First-principles data

Formula & Symmetry & Functional & Volume [Å³ per atom] & lab value \\
\hline
tetragonal NaBr & P4₂/mnm, no. 136 & DFT (r2SCAN) & 36.2 & NaBr (Fm-3m): volume = 26.65 Å³/atom (305 K, diffraction) \\